Pd₄Ag₅ (space group I4/mmm, no. 139), (001) face, 7.9 Å film by LDA (remark: doubtful) -> mean density of states in a window of roughly ±0.2 eV centred on EF 0.540 states/eV per atom
HgIn₂PbCl₄ (space group C2/m, no. 12), (010) face, 10.8 Å film by sX-LDA -> calculated VBM–CBM gap 2.01 eV
Mo₂SSe₂Te (space group Cm, no. 8), atomically thin sheet, 1 layer by HSE06+D3 (remark: doubtful) -> CBM depth below vacuum 3.39 eV
Ag₄Al₅ (space group I4/mmm, no. 139), (100) face, 4.3 Å film by LDA (remark: doubtful) -> mean density of states in a window of roughly ±0.2 eV centred on EF 0.237 states/eV per atom
Cs2AgFeCl6 (space group Fm-3m), (110) surface, 7.1 Å film by HSE06 (remark: not the ground state) -> CBM depth below vacuum 4.74 eV
LiNbO3-type MgSnO₃, (112̄0) face, 10.5 Å film by r2SCAN -> calculated lowest direct bandgap 1.702 eV
Cs₃ClBr₂ (space group P3̄m1, no. 164) by evGW0@r²SCAN -> calculated largest eigenvalue gap in the neighborhood of the Fermi level 7.347 eV, calculated energy of the lowest unoccupied state relative to the highest occupied state 7.347 eV
Ta₂Pt₄Ni₃ (space group C2/m, no. 12), (001) face, 15.1 Å film by r2SCAN -> mean density of states in a window of roughly ±0.2 eV centred on EF 0.802 states/eV per atom
V₄N₃ (space group I4/mmm, no. 139), (100) face, 10.1 Å film by PBEsol -> E_surf 1.51 J/m²
Ca₂Cu₂Sn (space group C2/c, no. 15), (010) face, 5.6 Å film by r2SCAN -> E_surf 0.80 J/m²
cubic RbNiF3 (space group Pm-3m), neutral Ni vacancy, 30-atom cell by HSE06 (remark: doubtful: a hybrid seldom loses a moment, so this one has probably kept a false state from its start) -> calculated largest eigenvalue gap in the neighborhood of the Fermi level 2.835 eV, calculated energy of the lowest unoccupied state relative to the highest occupied state 0.000 eV, net spin magnetisation per cell 0.000 μ_B, largest single-site spin moment (m_max) 1.763 μ_B
Ag₃Cu₂NiSn₂ (space group P4̄m2, no. 115), gold-for-nickel substitution (Au_Ni), 1 in 4 by HSE06 (remark: doubtful: it includes the strain energy of another functional's geometry) -> substitution energy -0.27 eV
HfVSn₂O₈ (space group Immm, no. 71) by r2SCAN -> Voigt–Reuss–Hill shear modulus 103.4 GPa, Young's modulus E in the Hill approximation 268.3 GPa, largest single-site spin moment (m_max) 0.889 μ_B, alloy formation enthalpy from the Cmmm parent compounds VSnO₄ and HfSnO₄ 24.48 meV per atom, Poisson's ratio νH in the Hill approximation 0.298, polycrystalline longitudinal elastic wave velocity vl 7.134 km s⁻¹
W₂Co₃Pt₄ (space group C2/m, no. 12) by PBEsol -> polycrystalline longitudinal elastic wave velocity vl 5.104 km s⁻¹, polycrystalline shear wave velocity 2.746 km s⁻¹, θD^el 383.2 K
Pt₅Pd (space group P4/mmm, no. 123) by LDA (remark: doubtful: it includes the strain energy of another functional's geometry) -> formation energy 0.01 eV/atom
CuCoO₂ delafossite by r2SCAN -> average volume per atom 9.8 Å3/atom; vs observed: volume 10.05 Å³/atom (diffraction)